Simulation summary

HfTiSi4 (space group F222), (110) surface, 8.5 Å film by GGA-PBEsol → density of states within about 0.2 eV of the Fermi level 0.592 states/eV per atom
layered hexagonal aluminum nitride(0001), thickness t = 14.6 Å by GGA-PBE → electron affinity 2.01 eV; vs expt.: AlN (P63mc): electron affinity 1.9 eV
zinc-blende indium phosphide by PBE+D4 → volume 25.5 Å³/atom; vs expt.: volume 25.27 Å³/atom (diffraction)
In5N2P3 (space group No. 44) by GGA-PBE (remark: doubtful: it includes the strain energy of another functional's geometry) → formation energy 0.00 eV/atom
K4ZnP2 (space group R-3m), (11-20) surface, 8.4 Å film by r²SCAN → theoretical band gap 0.62 eV
3C-silicon carbide by SCAN → theoretical band gap 1.70 eV; vs expt.: band gap 2.3 eV (β (cubic, 3C))
ordered In0.5Ga0.5N (space group No. 8) by GGA-PBEsol → lattice constant a 12.37 Å, lattice constant b 3.344 Å, lattice constant c 8.011 Å, density 6.619 g/cm³, mean distance to the nearest neighbour 2.010 Å, β of the conventional cell 105.1 °
calcium nitride hydride(11-20) (space group No. 164), thickness t = 3.5 Å by HSE → theoretical smallest direct gap 0.769 eV
AuCuSn2, (010)-oriented film, ~11 Å thick ({0001} of the parent hexagonal lattice), outermost Sn replaced by Si by r²SCAN → work function 4.80 eV
ordered GaP0.5As0.5, (100)-oriented film, ~8 Å slab cut parallel to the {11-20} planes of the hexagonal parent structure by TPSS → ionization energy 5.37 eV
insizwaite (platinum dibismuthide), neutral vacant Pt site (VPt), 24-atom supercell by RPBE → density of states within about 0.4 eV of the Fermi level 0.475 states/eV per atom
ordered K0.5Na0.5BrF4 (space group No. 97) by HSE06@PBE → theoretical widest gap near the Fermi level 4.734 eV, theoretical gap between filled and empty levels 4.734 eV
Se2SiO6 (space group No. 14) by SevenNet-l3i5 (machine-learned potential) → bulk modulus 46 GPa
B2 NiMn (space group Pm-3m), (110) surface, 12.2 Å film by GGA-PBEsol → work function 4.70 eV
alpha-cristobalite silica (space group No. 92), neutral F interstitial (F_i), 24-atom supercell, O-rich conditions by PW91 (remark: doubtful: it includes the strain energy of another functional's geometry) → formation energy 0.44 eV
hafnium silicate (space group No. 216) by GGA-PBE → theoretical band gap 4.78 eV; vs expt.: HfSiO4 (amorphous): band gap 6.0 eV
IGZO (space group No. 160), neutral vacant O site (VO) (next to 3 In and 1 Zn), 28-atom supercell by HSE06@PBE → theoretical widest gap near the Fermi level 1.733 eV, theoretical gap between filled and empty levels 1.733 eV; vs expt.: undoped InGaZnO4 (R-3m): band gap 3.27 eV (powder, optical gap)
orthorhombic zinc silicon nitride by HSE06@PBE → theoretical widest gap near the Fermi level 4.646 eV, theoretical gap between filled and empty levels 4.646 eV
zinc metatitanate (space group No. 12) by PW91 → volume 11.6 Å³/atom
SnPb2SeTe2(11-20) (space group No. 164), thickness t = 8.9 Å by r²SCAN → electron affinity 3.71 eV
AlCu (space group No. 123) by GGA-PBEsol → resistivity times mean free path, ρλ (along c) 6.515 10⁻¹⁶ Ω m²
ordered GaP0.5Sb0.5(11-20) (space group No. 156), thickness t = 4.1 Å by GGA-PBEsol → ionization energy 5.37 eV
MoSeTe (space group No. 186) by GLLB-SC → theoretical band gap 1.09 eV
dizirconium silicide(101) (space group No. 140), thickness t = 6.2 Å by GGA-PBEsol → work function 3.35 eV